DFT results

| formula | symmetry | system | method | remark | result | measured |
|---|---|---|---|---|---|---|
| Si4GeSn3 | P2 | - | PET-MAD-S 1.6 (machine-learned potential) | without LO-TO splitting | highest-frequency Γ mode without LO–TO splitting 423 cm⁻¹ | - |
| MgPdTe | F-43m | - | DFT-PBEsol | without LO-TO splitting | highest-frequency Γ mode without LO–TO splitting 204 cm⁻¹ | - |
| YLu2F3Br6 | C2/m | under uniaxial strain of -0.5% in the [001] direction | rVV10 | - | volume 27.7 Å3/atom | - |
| InAl4N5 | I-4 | - | DFT-HSE06 | - | calculated direct band gap 4.130 eV | Al0.8In0.2N (alloy, P63mc): band gap 4.24 eV (film, along c, 300 K, spectroscopic ellipsometry) |